Simulation summary

Calculations on YNi2ScO6 (#146) (pair: Sc Y) with PET-OMATPES, in a cluster expansion on structures that the potential relaxed and DFT didn't yield a critical temperature for disordering predicted by a machine-learned interatomic potential's cluster expansion of 290 K, an onset temperature of the fully disordered phase (ML-potential cluster expansion) of 300 K, an antisite fraction at 1000 K from an MLIP-based cluster expansion of 50 % and an ordering energy from an MLIP-based cluster expansion of 3 meV atom⁻¹.
Calculations on CaNbN2 (#166) with anisotropic Eliashberg theory in PBEsol yield an anisotropic Eliashberg T_c of 20.2 K.
With r2SCAN meta-GGA, we obtain for Li5NiCuSi2 (#11) a volume of 13.1 A^3/atom.
Calculations on Li2Be3Ge (#166) with r2SCAN meta-GGA yield a total magnetic moment per atom of 0.00 μ_B/atom.
Calculations on NiSnS2Br2 (#166) with HSE06 hybrid DFT yield a theoretical E_g (direct) of 2.63 eV.
With r2SCAN, of the electrons alone, at long wavelengths, we obtain for Lu2ZrO5 (I-4m2) a n of 2.089 and an optical anisotropy Δn of 0.126.
Calculations on eta-Mo3Mn3C with r2SCAN meta-GGA yield a volume of 12.9 A^3/atom.
Calculations on rhombohedral boron nitride with r2SCAN, of the electrons alone yield an optical anisotropy Δn of 0.489 and a n of 1.963. Experimentally, BN (hexagonal layered (hBN), P63/mmc) has a size of the birefringence of 0.9 (single crystal, at 250 nm, optically negative, imaging spectroscopic ellipsometry). Experimentally, BN (zincblende, F-43m) has a refractive index of 2.117 (nominally at 540-590 nm).
Calculations on KNaSn (P63/mmc) with r2SCAN+rVV10 yield a frequency of the lowest Γ-point optical mode of -10 cm-1 and a frequency of the highest optical mode at q = 0 neglecting LO–TO splitting of 167 cm-1.
Calculations on BaCdAs2O7 (#2) with G₀W₀@r2SCAN (with r2SCAN's spin-orbit coupling added) yield a theoretical spin-orbit-corrected G0W0 minimum direct gap of 5.62 eV and a theoretical G₀W₀+SOC gap difference E_g(direct) − E_g(fundamental) of 0.08 eV.
Calculations on Mo2Te3Se (#156) with r2SCAN+rVV10 yield a mass per unit volume of 7.44 g cm⁻³, a formation energy with respect to competing phases of 21 meV atom⁻¹ and a cohesive energy (E_coh) of 4.10 eV atom⁻¹.
With r2SCAN meta-GGA, we obtain for Mg2PbP2 (#164) a total magnetic moment per atom of 0.00 μ_B/atom.
Calculations on Ca2CuAlSi2 (#187) with r2SCAN meta-GGA yield a volume of 21.7 A^3/atom.
With HSE06+D3, we obtain for SnSi4 (#62) a theoretical E_g of 0.68 eV.
With r2SCAN meta-GGA, we obtain for YAuIn (#189) a r2SCAN resistivity of a square wire of width 8 nm at 300 K of 20.4 μΩ cm.
With r2SCAN meta-GGA, we obtain for ScAl2BO2 (#164) a total magnetic moment per atom of 0.00 μ_B/atom.